DFT results

Calculations on the Zr$_{3}$GeO(100) surface (space group Cmcm) (film thickness 7.0 Å) with DFT-LDA (remark: doubtful: it includes the strain energy of another functional's geometry) yield an E$_{surf}$ of 2.1 J m-2.
Calculations on the SrCaAuN(110) surface (space group Cmcm) (film thickness 10.8 Å) with DFT-LDA (remark: doubtful: it includes the strain energy of another functional's geometry) yield an E$_{surf}$ of 1.1 J m-2.
Calculations on a Sn$_{\mathrm{In}}$ center (next to 3 P and 1 Sb) in In$_{2}$GaP$_{2}$Sb (space group Cm) (1/12 substitution) with PBEsol+D3 (remark: doubtful: it includes the strain energy of another functional's geometry) yield an energy of substitution of 0.8 eV.
With TASK, we obtain for a (11$\bar{2}$0) surface slab of YbHg$_{2}$ (t ≈ 10 Å, outermost Hg atoms replaced with Mg) (remark: doubtful) a N(E) within ~0.2 eV of E$_{F}$ of 0.647 states/eV per atom.
With vdW-DF2, we obtain for the Pb$_{3}$Zn$_{2}$S$_{5}$(010) surface (space group C2/m) (film thickness 4.1 Å) (remark: doubtful: it includes the strain energy of another functional's geometry) an E$_{surf}$ of 0.2 J m-2.
With GGA-PBEsol, we obtain for Ag$_{4}$TeO$_{4}$S (space group P2$_{1}$3) an a-axis lattice constant of 8.646 angstrom. Experimentally, it has a = 8.626 Å (powder X-ray diffraction).
With r²SCAN, we obtain for LaAu$_{3}$In$_{4}$ (space group P4/mmm) an a-axis lattice constant of 4.544 angstrom and a cell parameter along the c axis of 9.234 angstrom.
Calculations on lanthanum orthoantimonate (LaSbO$_{4}$) (space group I4$_{1}$/a) with SevenNet-0 (machine-learned potential) yield a mean atomic volume of 15 Å3/atom.
With PBEsol+SOC, we obtain for the MgCe$_{2}$Ni$_{2}$(100) surface (space group P4/mbm) (film thickness 3.7 Å) an E$_{surf}$ of 1.3 J m-2.
With HSE, we obtain for the InGa$_{3}$N$_{3}$As(010) surface (space group Cm) (film thickness 8.7 Å) (remark: doubtful: it includes the strain energy of another functional's geometry) an E$_{surf}$ of 0.4 J m-2.
With HSE, we obtain for P substituting for O (site 2 of 2) in La3BiO6 (space group R-3) (1 in 24) an energy of substitution of 4.9 eV.
With r²SCAN, we obtain for the Hf$_{3}$Ti$_{2}$C$_{2}$N$_{3}$(010) surface (space group Imm2) (film thickness 6.7 Å) a mean nearest-neighbour distance of 2.164 angstrom, a distance between the top and bottom atomic planes of the slab of 4.614 angstrom and a shortest nearest-neighbor distance of 2.083 angstrom.
Calculations on the Y$_{5}$NiAu$_{4}$(101) surface (space group P4/mmm) (film thickness 10.3 Å) with HISS yield a work function Φ of 3.6 eV.
With r²SCAN, we obtain for trigonal Cs₄SeSO₆ (space group P3m1) an enthalpy of formation of -1.7 eV/atom.
Calculations on Sn substituting for Si in Sc3PdAl3Si2 (space group P31m) (1 in 6) with r2SCAN+rVV10 (remark: doubtful: the average over energy may be far from the value at the Fermi level itself, and can even change the other way) yield a N(E) within ~0.4 eV of E$_{F}$ of 0.403 states/eV per atom.
With PET-OMat-S (machine-learned potential), we obtain for a neutral H$_{\mathrm{i}}$ center in CsGaBiH (space group P3m1) (36-atom simulation cell, with respect to the elemental phases) a formation energy of 0.6 eV.
With WC, we obtain for a Mg$_{\mathrm{Li}}$ center in LiNi$_{2}$P$_{2}$ (space group I4/mmm) (1/5 substitution) a N(E) within ~0.4 eV of E$_{F}$ of 0.501 states/eV per atom.
With GGA-PBEsol, we obtain for barium trisulfide (BaS$_{3}$) (space group Aea2) a B$_{0}$ of 30 GPa.
Calculations on a neutral H$_{\mathrm{i}}$ center in BaTi$_{2}$AlO$_{6}$ (space group Cm) (30-atom simulation cell, with respect to the elemental phases) with r²SCAN yield a formation energy of 1.1 eV.
Calculations on La2Ni3PtSi3Ge (space group P-4m2) with HISS yield a mean atomic volume of 17 Å3/atom.
With r²SCAN, we obtain for the Tl$_{4}$SSe(010) surface (space group C2/m) (film thickness 4.4 Å) a mean nearest-neighbour distance of 2.794 angstrom, a distance between the top and bottom atomic planes of the slab of 2.382 angstrom and a shortest nearest-neighbor distance of 2.773 angstrom.
With PET-OMat-S (machine-learned potential), we obtain for the Hf$_{2}$Co$_{6}$B(111) surface (space group Fm$\bar{3}$m) (film thickness 17.2 Å) an E$_{surf}$ of 2.3 J m-2.
Calculations on a neutral H interstitial in Hf2CrN3 (space group Immm) (30-atom cell, from the pure elements) with HSE (remark: doubtful: it includes the strain energy of another functional's geometry) yield a formation energy of 1.7 eV.
With MACE-MPA-0 (machine-learned potential), we obtain for a Sn$_{\mathrm{Ta}}$ center (site 2 of 2) in HfTa$_{2}$NbC$_{4}$ (space group Pmm2) (1/8 substitution) an energy of substitution of 5.5 eV.